Simulation summary

Q: What does DFT (PBE) give for HfVCSi in R3m, No. 160?
A: The total magnetic moment per atom is 0.11 μB/atom.

Task: estimate the PBE+U result for Li14Mn2O9 in P-3.
Answer: total magnetic moment per atom 0.40 μB/atom

Task: estimate the DFT (PBEsol) result for FeCoNi2B2 in Fmm2, No. 42.
Answer: total magnetic moment per atom 0.44 μB/atom

Q: What does vdW-DF-cx give for FeTaP2I2 in P-6m2, No. 187 (+1.6% biaxial strain in the (0001) plane, other dimensions held)?
A: The total magnetic moment per atom is 0.24 μB/atom.

Task: estimate the DFT (PBE) result for PdPtNi2 in R-3m, No. 166.
Answer: total magnetic moment per atom 0.50 μB/atom

Q: What does LDA (VWN) give for MnPd in R-3m, No. 166 (remark: not the ground state)?
A: The total magnetic moment per atom is 2.09 μB/atom.

Task: estimate the hybrid DFT (HSE06) result for Zr3VO8 in Pm-3m, No. 221 (at 2 GPa).
Answer: total magnetic moment per atom 0.08 μB/atom

Q: What does DFT (PBEsol) give for MnFePd3Ni3 in P-4m2, No. 115 (+1% uniaxial strain along [110], other dimensions held)?
A: The total magnetic moment per atom is 1.22 μB/atom.

Q: What does PBE+U give for CsKMn2F8 in P4/n, No. 85?
A: The total magnetic moment per atom is 0.67 μB/atom.

Task: estimate the DFT (LDA) result for CuZnS2 in P-6m2 (remark: doubtful: differences from other cells or methods may come from unequal k-meshes, smearings or other settings).
Answer: total magnetic moment per atom 0.00 μB/atom

Q: What does vdW-DF-C09 give for Mn3CuAu2Sn2 in Amm2, No. 38 (+2% uniaxial strain along [100], other dimensions held)?
A: The total magnetic moment per atom is 1.23 μB/atom.

Q: What does LAK give for Fe5Mn3Pt2 in R-3m, No. 166?
A: The total magnetic moment per atom is 2.58 μB/atom.

Q: What does PBE+U give for Ca3ScMnO6 in C2/c?
A: The total magnetic moment per atom is 0.36 μB/atom.

Q: What does DFT (r2SCAN) give for NiAg in R-3m, No. 166?
A: The total magnetic moment per atom is 0.27 μB/atom.

Task: estimate the RPBE result for RuCo3 in Cmmm, No. 65.
Answer: total magnetic moment per atom 1.39 μB/atom

Q: What does r2SCAN+rVV10 give for MnBr2 in C2/m, No. 12?
A: The total magnetic moment per atom is 0.00 μB/atom.

Q: What does PBEsol+U give for layered perovskite K2MnF4 (+1.5% uniaxial strain along [110], other dimensions held)?
A: The total magnetic moment per atom is 0.00 μB/atom.

Task: estimate the PBE+U result for Pb5ZrV4O15 in Pmm2, No. 25.
Answer: total magnetic moment per atom 0.00 μB/atom

Task: estimate the DFT (r2SCAN) result for CoNi3Ge2O8 in Pmc2_1, No. 26.
Answer: total magnetic moment per atom 0.00 μB/atom

Task: estimate the DFT (r2SCAN) result for LuMn5 in P6/mmm (on the lattice of LuNi5).
Answer: total magnetic moment per atom 1.67 μB/atom

Q: What does DFT (PBEsol) give for TiF2 in Fm-3m, No. 225?
A: The total magnetic moment per atom is 0.67 μB/atom.

Q: What does DFT (PBE) give for AuCo4In3 in P-6m2, No. 187 (at 5 GPa)?
A: The total magnetic moment per atom is 0.84 μB/atom.

Task: estimate the DFT (PBEsol) result for K4CuCrS4 in I222 (+2% biaxial strain in the (001) plane).
Answer: total magnetic moment per atom 0.30 μB/atom

Q: What does AM05 give for MnAu2 in I4/mmm, No. 139?
A: The total magnetic moment per atom is 1.32 μB/atom.
In experiments on it, the saturation moment per atom is 1.16 μB (tetragonal, in a saturating field, field-induced ferromagnetic state, extrapolated to infinite field and 0 K, magnetization).

Q: What does DFT (PBE) give for CuCd2Zn3O6 in P3m1, No. 156?
A: The total magnetic moment per atom is 0.06 μB/atom.

Task: estimate the DFT (PBE) result for Cs2CuCoF6 in Fm-3m, No. 225.
Answer: total magnetic moment per atom 0.28 μB/atom

Task: estimate the DFT (PBE) result for L10 FePt (-1.6% biaxial strain in the (001) plane).
Answer: total magnetic moment per atom 1.60 μB/atom
In experiments on unstrained FePt (P4/mmm), the net moment is 1.7 μB/atom.

Task: estimate the PBE+U result for Mn3Cu3GaO8 in C2/m, No. 12.
Answer: total magnetic moment per atom 0.19 μB/atom

Q: What does DFT (PBE) give for Ni2H in R-3m, No. 166 (+1% uniaxial strain along [0001], other dimensions held)?
A: The total magnetic moment per atom is 0.14 μB/atom.

Task: estimate the DFT (PBEsol) result for Ag2CuTi in P4/mmm, No. 123 (at 16 GPa).
Answer: total magnetic moment per atom 0.44 μB/atom

Task: estimate the vdW-DF-cx result for FeMo2 in P-3m1, No. 164 (P-3m1 order with 50% unlike pairs).
Answer: total magnetic moment per atom 0.83 μB/atom

Task: estimate the DFT (PBEsol) result for D03 Fe3Ga.
Answer: total magnetic moment per atom 1.48 μB/atom